Computed values

## AuNaI₂ (P6₃/mmc, hexagonal)
PET-OMAD-S (machine-learned potential) results
remark: without LO-TO splitting
highest-frequency Γ mode without LO–TO splitting: 214 cm⁻¹

## Cu₂YGeP (I4mm, tetragonal)
PET-OMat-S (machine-learned potential) results
remark: without LO-TO splitting
highest-frequency Γ mode without LO–TO splitting: 321 cm⁻¹

## In3GaP3As (Pm), at 6 GPa
GGA-PBEsol results
remark: without LO-TO splitting
highest-frequency Γ mode without LO–TO splitting: 381 cm⁻¹

## CdZn3Se3Te (Pmm2)
PET-OMat-S (machine-learned potential) results
remark: without LO-TO splitting
highest-frequency Γ mode without LO–TO splitting: 211 cm⁻¹

## PtRu (P4/mmm, tetragonal), in the CoPt lattice
r²SCAN results
remark: without LO-TO splitting
highest-frequency Γ mode without LO–TO splitting: 254 cm⁻¹

## SrAuSi (I-4m2)
GGA-PBEsol results
remark: without LO-TO splitting
highest-frequency Γ mode without LO–TO splitting: 370 cm⁻¹

## PbZnF₆ (R3̄, rhombohedral)
GGA-PBEsol results
remark: without LO-TO splitting
highest-frequency Γ mode without LO–TO splitting: 522 cm⁻¹

## MgBe₃S₃Se (P3m1, trigonal)
HSE06 results
remark: without LO-TO splitting
highest-frequency Γ mode without LO–TO splitting: 638 cm⁻¹

## NiCaBa (P2₁/m, monoclinic), uniaxially strained by -1% along [100]
GGA-PBEsol results
remark: without LO-TO splitting
highest-frequency Γ mode without LO–TO splitting: 183 cm⁻¹

## SrCuGa3 (I4mm)
MACE-MPA-0 (machine-learned potential) results
remark: without LO-TO splitting
highest-frequency Γ mode without LO–TO splitting: 178 cm⁻¹

## rutile GeO₂ (P4₂/mnm, tetragonal), shear strain of +3% between the [001] and [110] directions
SevenNet-l3i5+D3(BJ) (machine-learned potential) results
remark: without LO-TO splitting
highest-frequency Γ mode without LO–TO splitting: 814 cm⁻¹
experimental value: unstrained GeO2 (rutile-type, P42/mnm): highest zone-centre phonon = 873 cm⁻¹ (300 K, micro-Raman spectroscopy)

## CuZn₄ (I4/mmm, tetragonal)
MACE-MPA-0 (machine-learned potential) results
remark: without LO-TO splitting
highest-frequency Γ mode without LO–TO splitting: 164 cm⁻¹

## Cu₇Ir (P4/mmm, tetragonal)
GGA-PBEsol results
remark: without LO-TO splitting
highest-frequency Γ mode without LO–TO splitting: 254 cm⁻¹

## ordered InAs₀.₈Sb₀.₂ (I4̄m2, tetragonal)
WC results
remark: without LO-TO splitting
highest-frequency Γ mode without LO–TO splitting: 223 cm⁻¹

## Sr2Mn2OTe2F2 (I4/mmm), on the lattice of Sr2Mn2OSe2F2
SevenNet-l3i5 (machine-learned potential) results
remark: without LO-TO splitting
highest-frequency Γ mode without LO–TO splitting: 439 cm⁻¹

## ordered InP₀.₂₅Sb₀.₇₅ (P4̄m2, tetragonal)
PET-OMat-S+D3(BJ) (machine-learned potential) results
remark: without LO-TO splitting
highest-frequency Γ mode without LO–TO splitting: 268 cm⁻¹